Simulation summary

VHf₂SSe₅ (P3m1) / rVV10 / elastic constant C13: 15.53 GPa / elastic constant C33: 43.36 GPa / elastic constant C44: 12.21 GPa / largest single-site spin moment (m_max): 1.284 μB / isotropic Poisson ratio (VRH): 0.259
La2PdGa (P4/mmm) / GGA-PBEsol / elastic constant C13: 60.52 GPa / elastic constant C33: 77.89 GPa / elastic constant C44: 18.66 GPa / orientationally averaged unscreened plasma frequency: 3.642 eV / in-plane Drude plasma frequency: 3.665 eV / free-carrier plasma energy in the c direction: 3.594 eV
Be₃Cd₂S₃Se₂ (R3m) / GGA-PBEsol / elastic constant C13: 43.73 GPa / elastic constant C33: 170.0 GPa / elastic constant C44: 27.08 GPa / isotropic Poisson ratio (VRH): 0.299 / polycrystalline longitudinal elastic wave velocity vl: 5.011 km/s / transverse wave speed cT in a polycrystalline solid: 2.682 km/s
Mg2AgGaTe4 (I-42m) / r²SCAN / elastic constant C13: 35.14 GPa / elastic constant C33: 53.35 GPa / elastic constant C44: 20.50 GPa / isotropic Poisson ratio (VRH): 0.337 / polycrystalline longitudinal elastic wave velocity vl: 3.599 km/s / transverse wave speed cT in a polycrystalline solid: 1.785 km/s
Rh₂TaMg (I4/mmm) / GGA-PBEsol / elastic constant C13: 180.8 GPa / elastic constant C33: 269.3 GPa / elastic constant C44: 100.7 GPa / orientationally averaged unscreened plasma frequency: 4.372 eV / in-plane Drude plasma frequency: 1.959 eV / free-carrier plasma energy in the c direction: 7.048 eV
CdKP (P6₃/mmc) / GAM / elastic constant C13: 6.94 GPa / elastic constant C33: 31.79 GPa / elastic constant C44: 11.53 GPa / isotropic Poisson ratio (VRH): 0.225 / polycrystalline longitudinal elastic wave velocity vl: 3.878 km/s / transverse wave speed cT in a polycrystalline solid: 2.311 km/s
CuSrSb (P6̄m2) / LDA / elastic constant C13: 23.71 GPa / elastic constant C33: 91.69 GPa / elastic constant C44: 29.90 GPa / isotropic Poisson ratio (VRH): 0.249 / polycrystalline longitudinal elastic wave velocity vl: 4.233 km/s / transverse wave speed cT in a polycrystalline solid: 2.447 km/s; vs measured: CuSrSb (P63/mmc): longitudinal speed of sound = 4.24 km/s (at room temperature, by ultrasonic pulses, on a polycrystal), transverse speed of sound = 2.5 km/s (polycrystal, 295 K, ultrasonic pulse)
NiPtZr₂Ge₂ (P4̄m2) / GGA-PBEsol / elastic constant C13: 115.0 GPa / elastic constant C33: 242.9 GPa / elastic constant C44: 82.00 GPa / isotropic Poisson ratio (VRH): 0.293 / polycrystalline longitudinal elastic wave velocity vl: 5.295 km/s / transverse wave speed cT in a polycrystalline solid: 2.863 km/s
RhLa₂ (R3̄m) / GGA-PBEsol (remark: doubtful: it relaxed to a cell whose proportions differ from the given one's by over 8%) / elastic constant C13: 23.51 GPa / elastic constant C33: 21.21 GPa / elastic constant C44: 22.31 GPa / isotropic Poisson ratio (VRH): 0.298 / polycrystalline longitudinal elastic wave velocity vl: 2.531 km/s / transverse wave speed cT in a polycrystalline solid: 1.357 km/s
ScPtAg (I4mm) / GGA-PBEsol / elastic constant C13: 101.4 GPa / elastic constant C33: 194.8 GPa / elastic constant C44: 60.66 GPa / orientationally averaged unscreened plasma frequency: 4.473 eV / in-plane Drude plasma frequency: 4.302 eV / free-carrier plasma energy in the c direction: 4.796 eV
Mg₂Ba₂P₂O (I4/mmm) / GAM / elastic constant C13: 14.54 GPa / elastic constant C33: 36.72 GPa / elastic constant C44: 22.11 GPa / isotropic Poisson ratio (VRH): 0.174 / polycrystalline longitudinal elastic wave velocity vl: 4.258 km/s / transverse wave speed cT in a polycrystalline solid: 2.674 km/s
BaAu2Ga (R-3m) / HSE / elastic constant C13: 30.97 GPa / elastic constant C33: 77.36 GPa / elastic constant C44: 13.45 GPa / isotropic Poisson ratio (VRH): 0.338 / polycrystalline longitudinal elastic wave velocity vl: 2.879 km/s / transverse wave speed cT in a polycrystalline solid: 1.425 km/s